Calculated properties

compound	space group	observed	method	remark	formation energy from the elements [eV atom⁻¹]
HfPbK₂O₄	P3̄m1	-	MACE-MPA-0 (machine-learned potential)	-	-1.7
ZrW₉	P6̄m2	-	PW91	doubtful: it includes the strain energy of another functional's geometry	0.5
Sn₂Cu₃Ag₃	Pm	-	LDA	-	0.0
TiVC	R3m	-	PBE	-	-0.6
AlY₂ScN₄	Cmmm	-	PBE	doubtful: it includes the strain energy of another functional's geometry	-1.4
GeHfO₄	F4̄3m	-	PBEsol	-	-2.4
PtAs₂	Pa3̄	formation enthalpy = -175.7 kJ/mol, or -0.6071 eV/atom (powder, 298 K, torsion effusion decomposition pressures)	PBEsol	-	-0.6
NbZnLa₂O₆	P4/mmm	-	PBE	doubtful: it includes the strain energy of another functional's geometry	-2.7
ilmenite-type ZnSiO3	R-3	ZnSiO3 (phase not stated): formation enthalpy = -1260 kJ/mol (298 K)	PBE	-	-2.1
NiSnV2O8	C2/m	-	PBE	-	-1.9
Sc4InYN6	Cm	-	PBEsol	-	-1.6
ZnCaCs₂Br₆	Fm3̄m	-	PBE+D3(BJ)	doubtful: it includes the strain energy of another functional's geometry	-1.8